PBE+D3 run on CsCl-type NH₄Cl (space group P4̄3m) finished: polycrystalline shear modulus G = 15.0 GPa, polycrystalline Young's modulus E = 38.0 GPa, Poisson's ratio (polycrystalline average) = 0.266, elastic constant C11 = 48.4 GPa, elastic constant C12 = 16.5 GPa, elastic constant C13 = 16.5 GPa
optB88-vdW run on rhombohedral Sb (space group R3̄m) finished: polycrystalline shear modulus G = 24.0 GPa, polycrystalline Young's modulus E = 58.7 GPa, Poisson's ratio (polycrystalline average) = 0.223, elastic constant C11 = 90.3 GPa, elastic constant C12 = 22.6 GPa, elastic constant C13 = 21.0 GPa [experiment: shear modulus 20 GPa (trigonal), Young's modulus 77.9 GPa (298 K), Poisson's ratio 0.33 (293 K), C11 99.4 GPa (295 K, quoted from Pace et al.), C12 34.5 GPa (single crystal, 295 K), C13 26.4 GPa (single crystal, 298 K)]
B3LYP run on chalcopyrite CdGeAs₂ (space group I4̄2d) finished: polycrystalline shear modulus G = 30.1 GPa, polycrystalline Young's modulus E = 75.8 GPa, Poisson's ratio (polycrystalline average) = 0.259, elastic constant C11 = 84.2 GPa, elastic constant C12 = 38.2 GPa, elastic constant C13 = 38.3 GPa [experiment: shear modulus 29.5 GPa, Young's modulus 76 GPa, Poisson's ratio 0.32, C11 94.5 GPa (tetragonal, single crystal, 298 K), C12 60.5 GPa (single crystal), C13 59.7 GPa (chalcopyrite, single crystal, 290 K, ultrasonic wave velocity)]
vdW-DF-cx run on CsCl-type CsI (space group Pm-3m) finished: polycrystalline shear modulus G = 8.83 GPa, polycrystalline Young's modulus E = 21.5 GPa, Poisson's ratio (polycrystalline average) = 0.219, elastic constant C11 = 25.1 GPa, elastic constant C12 = 6.6 GPa, elastic constant C13 = 6.6 GPa [experiment: shear modulus 7.3 GPa (CsCl type), Young's modulus 18 GPa (cubic, 293 K, polycrystal average from single-crystal data), Poisson's ratio 0.26 (CsCl type), C11 24.6 GPa (B2, single crystal, 298 K), C12 6.7 GPa (CsCl type, single crystal, 298 K)]
r²SCAN+D3 run on TiN finished: polycrystalline shear modulus G = 209 GPa, polycrystalline Young's modulus E = 511 GPa, Poisson's ratio (polycrystalline average) = 0.222, elastic constant C11 = 651 GPa, elastic constant C12 = 134 GPa, elastic constant C13 = 134 GPa [experiment: shear modulus 192 GPa (cubic), Young's modulus 440 GPa, Poisson's ratio 0.22 (ceramic), C11 625 GPa (cubic), C12 171 GPa (cubic)]
vdW-DF2 run on Bi2ZnB2O7 (space group Pba2) finished: polycrystalline shear modulus G = 43.8 GPa, polycrystalline Young's modulus E = 113 GPa, Poisson's ratio (polycrystalline average) = 0.288, elastic constant C11 = 152 GPa, elastic constant C12 = 56.0 GPa, elastic constant C13 = 58.7 GPa
r²SCAN0 run on Be2C (space group Fm-3m) finished: polycrystalline shear modulus G = 255 GPa, polycrystalline Young's modulus E = 548 GPa, Poisson's ratio (polycrystalline average) = 0.0745, elastic constant C11 = 632 GPa, elastic constant C12 = 6.3 GPa, elastic constant C13 = 6.3 GPa [experiment: Young's modulus 313.81 GPa (293 K), Poisson's ratio 0.1 (ceramic, 298 K, hot pressed, 92% dense, 90-96% pure)]
vdW-DF3-opt2 run on CsSCN (space group Pnma) finished: polycrystalline shear modulus G = 5.69 GPa, polycrystalline Young's modulus E = 15.3 GPa, Poisson's ratio (polycrystalline average) = 0.342, elastic constant C11 = 20.9 GPa, elastic constant C12 = 8.2 GPa, elastic constant C13 = 17.8 GPa
vdW-DF2 run on NdB₆ (space group Pm3̄m) finished: polycrystalline shear modulus G = 107 GPa, polycrystalline Young's modulus E = 265 GPa, Poisson's ratio (polycrystalline average) = 0.235, elastic constant C11 = 432 GPa, elastic constant C12 = 33.9 GPa, elastic constant C13 = 33.9 GPa [experiment: C11 469 GPa (single crystal, 200 K, ultrasonic), C12 73 GPa (single crystal, 200 K, ultrasonic)]
HSE06 run on alpha-spodumene (LiAlSi₂O₆) finished: polycrystalline shear modulus G = 82.7 GPa, polycrystalline Young's modulus E = 208 GPa, Poisson's ratio (polycrystalline average) = 0.259, elastic constant C11 = 224 GPa, elastic constant C12 = 94.7 GPa, elastic constant C13 = 106 GPa [experiment: shear modulus 72 GPa (spodumene, single crystal, 298 K, isotropic aggregate value), Poisson's ratio 0.26 (spodumene, isotropic Voigt-Reuss-Hill average from single-crystal elastic constants); LiAlSi2O6 (keatite type, P41212): Young's modulus 118 GPa (ceramic)]
HSE06 run on Be4B (space group P4/nmm) finished: polycrystalline shear modulus G = 161 GPa, polycrystalline Young's modulus E = 351 GPa, Poisson's ratio (polycrystalline average) = 0.0884, elastic constant C11 = 389 GPa, elastic constant C12 = -12.2 GPa, elastic constant C13 = 50.3 GPa [experiment: shear modulus 135 GPa (ceramic, contains BeO and BeB2 impurities, some porosity), Poisson's ratio 0.094 (ceramic, 1.5% voids)]
rev-vdW-DF2 run on spinel ZnCr₂S₄ (space group Fd3̄m) finished: polycrystalline shear modulus G = 39.5 GPa, polycrystalline Young's modulus E = 103 GPa, Poisson's ratio (polycrystalline average) = 0.310, elastic constant C11 = 134 GPa, elastic constant C12 = 69.4 GPa, elastic constant C13 = 69.4 GPa
PBE0 run on Eu (space group Im-3m) finished: polycrystalline shear modulus G = 10.4 GPa, polycrystalline Young's modulus E = 24.6 GPa, Poisson's ratio (polycrystalline average) = 0.182 [experiment: Eu (bcc, Im-3m): shear modulus 7.9 GPa (300 K), Young's modulus 18.2 GPa (298 K), Poisson's ratio 0.152]
r²SCAN+D3 run on GdAl2 (space group Fd-3m) finished: polycrystalline shear modulus G = 71.9 GPa, polycrystalline Young's modulus E = 168 GPa, Poisson's ratio (polycrystalline average) = 0.169, elastic constant C11 = 185 GPa, elastic constant C12 = 34.6 GPa, elastic constant C13 = 34.6 GPa [experiment: C11 169.3 GPa (4 K, measured elastic constants), C12 34.92 GPa (4 K, measured elastic constants)]
r²SCAN0 run on rock-salt LaTe finished: polycrystalline shear modulus G = 22.6 GPa, polycrystalline Young's modulus E = 60.4 GPa, Poisson's ratio (polycrystalline average) = 0.338, elastic constant C11 = 153 GPa, elastic constant C12 = 16.5 GPa, elastic constant C13 = 16.5 GPa
vdW-DF3-opt2 run on half-Heusler HfCoSb finished: polycrystalline shear modulus G = 84.7 GPa, polycrystalline Young's modulus E = 214 GPa, Poisson's ratio (polycrystalline average) = 0.261, elastic constant C11 = 286 GPa, elastic constant C12 = 80.9 GPa, elastic constant C13 = 80.9 GPa [experiment: Young's modulus 192 GPa (half-Heusler, polycrystal, PEM)]
r2SCAN run on cubic SrTiO₃ finished: polycrystalline shear modulus G = 122 GPa, polycrystalline Young's modulus E = 302 GPa, Poisson's ratio (polycrystalline average) = 0.234, elastic constant C11 = 353 GPa, elastic constant C12 = 108 GPa, elastic constant C13 = 108 GPa [experiment: shear modulus 117 GPa (cubic perovskite), Young's modulus 285 GPa, Poisson's ratio 0.23, C11 316 GPa (cubic perovskite), C12 102 GPa (cubic, single crystal, 298 K)]
SCAN run on α-Mg3Bi2 (space group P-3m1) finished: polycrystalline shear modulus G = 16.8 GPa, polycrystalline Young's modulus E = 44.3 GPa, Poisson's ratio (polycrystalline average) = 0.320, elastic constant C11 = 68.0 GPa, elastic constant C12 = 35.4 GPa, elastic constant C13 = 22.0 GPa [experiment: shear modulus 13.4 GPa (resonant ultrasound spectroscopy), Young's modulus 36 GPa (by resonant ultrasound spectroscopy)]
LDA run on rock-salt RbBr finished: polycrystalline shear modulus G = 8.16 GPa, polycrystalline Young's modulus E = 21.3 GPa, Poisson's ratio (polycrystalline average) = 0.307, elastic constant C11 = 46.1 GPa, elastic constant C12 = 4.6 GPa, elastic constant C13 = 4.6 GPa [experiment: shear modulus 6.46 GPa, Young's modulus 17 GPa (polycrystal, 298 K), Poisson's ratio 0.298 (isotropic average of measured elastic constants), C11 31.6 GPa (NaCl structure, 298 K, adiabatic), C12 4.95 GPa (NaCl structure, single crystal, 298 K, adiabatic, ultrasonic)]
revPBE run on Fe₃P (space group I4̄) finished: polycrystalline shear modulus G = 66.7 GPa, polycrystalline Young's modulus E = 177 GPa, Poisson's ratio (polycrystalline average) = 0.325, elastic constant C11 = 221 GPa, elastic constant C12 = 152 GPa, elastic constant C13 = 126 GPa
r²SCAN+D4 run on Hf2SnC MAX phase (space group P63/mmc) finished: polycrystalline shear modulus G = 95.2 GPa, polycrystalline Young's modulus E = 236 GPa, Poisson's ratio (polycrystalline average) = 0.238, elastic constant C11 = 263 GPa, elastic constant C12 = 66.8 GPa, elastic constant C13 = 106 GPa [experiment: Young's modulus 237 GPa (211 MAX phase)]
r²SCANh run on antifluorite Mg₂Pb finished: polycrystalline shear modulus G = 34.7 GPa, polycrystalline Young's modulus E = 82.3 GPa, Poisson's ratio (polycrystalline average) = 0.187, elastic constant C11 = 83.6 GPa, elastic constant C12 = 23.9 GPa, elastic constant C13 = 23.9 GPa [experiment: shear modulus 28.4 GPa (Voigt average from measured stiffnesses), Young's modulus 68.2 GPa, Poisson's ratio 0.21, C11 71.7 GPa, C12 22.1 GPa]
LAK run on dolomite CaMg(CO3)2 (space group R-3) finished: polycrystalline shear modulus G = 49.3 GPa, polycrystalline Young's modulus E = 128 GPa, Poisson's ratio (polycrystalline average) = 0.296, elastic constant C11 = 220 GPa, elastic constant C12 = 74.8 GPa, elastic constant C13 = 66.5 GPa [experiment: shear modulus 45 GPa (dolomite, isotropic polycrystal average), Young's modulus 116.6 GPa (dolomite), Poisson's ratio 0.292 (trigonal, 298 K, Hill average from measured single-crystal stiffnesses, ultrasonic pulse), C11 205 GPa (dolomite), C12 71 GPa (ultrasonic), C13 57.4 GPa (dolomite)]
r²SCAN+rVV10 run on wurtzite CuH finished: polycrystalline shear modulus G = 37.2 GPa, polycrystalline Young's modulus E = 101 GPa, Poisson's ratio (polycrystalline average) = 0.363, elastic constant C11 = 172 GPa, elastic constant C12 = 99.4 GPa, elastic constant C13 = 98.6 GPa